Calculated properties

compound  symmetry  case  theory  remark  result  lab value
hexagonal ZnTe  P63mc, #186  -  AM05  -  directional harmonic mean hole mass ⟨1/m_h*⟩⁻¹ 0.221 m_0  ZnTe (phase not stated): hole mass = 0.6 m_e (300 K, zincblende and wurtzite not distinguished)
tetragonal MgGeBi2  P4/mmm, #123  -  DFT (PBEsol)  -  formation energy 0.1 eV/atom  -
tetragonal V8Cr  I4/mmm, #139  -  MACE-MPA-0 (machine-learned potential)  -  volume 13 Å3/atom  -
cubic Pd7Cd  Fm-3m, #225  -  hybrid DFT (HSE06)  -  calculated bandgap 0.0 eV  -
monoclinic FeCr2Te4  C2/m, #12  -  MS0  -  mean density of states in a window of roughly ±0.2 eV centred on E_F 0.261 states/eV per atom; degree of spin polarisation around E_F 47.80 %; largest atomic spin magnetic moment 3.129 μ_B  -
monoclinic Mg3Al2SiO8  Cm, #8  biaxially strained by +1% in the (010) plane, cell otherwise fixed  DFT (r2SCAN)  -  conduction-band effective mass 0.37 m_0  -
tetragonal HfZrIr2Co2In2  P-4m2, #115  biaxial ε_∥ = -2.4%, (001) plane  SevenNet-0 (machine-learned potential)  -  elastic strain energy 2.703 meV per atom; average in-plane stress (tensile positive) -1.182 GPa  -
hexagonal NdRh6Ge4  P-6m2, #187  -  SevenNet-0 (machine-learned potential)  -  C44 48.40 GPa; ν (Hill average) 0.387; v_L (polycrystal) 4.750 km s⁻¹; speed of sound (shear waves, polycrystal) 2.038 km s⁻¹; Debye temperature from elastic constants 271.8 K  -
monoclinic Zr2Hf2Ge3  C2/m, #12  same cell size and shape as Zr2Ti2Ge3  DFT (PBEsol)  -  mean density of states in a window of roughly ±0.2 eV centred on E_F 0.484 states/eV per atom  -
rhombohedral Nb6V7  R-3m, #166  -  PET-OMat-S (machine-learned potential)  -  lowest optical-branch frequency at the BZ center (negative for an imaginary mode) 91.36 cm^-1  -
monoclinic Hf5TiRh8In2  P2/m, #10  biaxial ε_∥ = +1.2%, (100) plane  PET-OMAD-S (machine-learned potential)  -  elastic strain energy 3.632 meV per atom; average in-plane stress (tensile positive) 2.875 GPa  -
orthorhombic URh2Si2  Fmmm, #69  -  DFT (r2SCAN)  -  mean density of states in a window of roughly ±0.4 eV centred on E_F 0.570 states/eV per atom; largest atomic spin magnetic moment 2.226 μ_B  URh2Si2 (ThCr2Si2 type, I4/mmm): ordered moment = 2 μB (for U)
GePbC  P-3m1  -  rVV10  -  calculated bandgap 0.0 eV  -
triclinic Ba2Zn2Se3S  P1, #1  -  PET-OMat-S+D3(BJ) (machine-learned potential)  -  formation energy -1.3 eV/atom  -
hexagonal MoCo3B2  P6/mmm, #191  -  DFT (r2SCAN)  doubtful: a missing or small moment may come from starting with too little spin, or none  volume 9 Å3/atom  -
hexagonal TaCu3Al2  P63/mmc, #194  -  hybrid DFT (HSE06)  -  volume 14 Å3/atom  -
rhombohedral BeHg3S2Te2  R3m, #160  -  DFT (r2SCAN)  -  compression modulus 51 GPa  -
tetragonal Sc8Fe3RuPd4  I4/mmm, #139  at a pressure of 3 GPa  DFT (r2SCAN)  -  volume 16 Å3/atom  -
tetragonal YCoIn5  P4/mmm, #123  [001] axis strained by +2.4%, remaining dimensions unchanged  DFT (LDA)  -  mean density of states in a window of roughly ±0.2 eV centred on E_F 0.357 states/eV per atom; elastic strain energy 5.188 meV per atom; uniaxial stress (tension positive) 3.392 GPa  -
monoclinic CuZn2AlTe4  C2, #5  -  hybrid DFT (HSE06)  -  E − E(I-42m ordering) 2.028 meV per atom  -
orthorhombic Ni2AuSn  Amm2, #38  -  hybrid DFT (HSE06)  -  calculated bandgap 0.0 eV  -
orthorhombic BaZnAlGa2  Imm2, #44  -  hybrid DFT (HSE06)  -  calculated bandgap 0.0 eV  -
VFe4AlSi2  R3m  -  DFT (r2SCAN)  -  a 3.925 Å; c 38.58 Å; crystal density 6.921 g/cm3; mean nearest-neighbor separation 2.356 Å; minimum first-shell coordination distance d_min of Fe 2.316 Å; maximum distance from Fe to its first-shell neighbors 2.842 Å  -
cubic PuSi  Fm-3m, #225  -  DFT (LDA)  not the ground state  magnetic moment 2.3 Bohr magnetons per atom  PuSi (Pnma): saturation moment per atom = 0.165 μB (saturation magnetisation)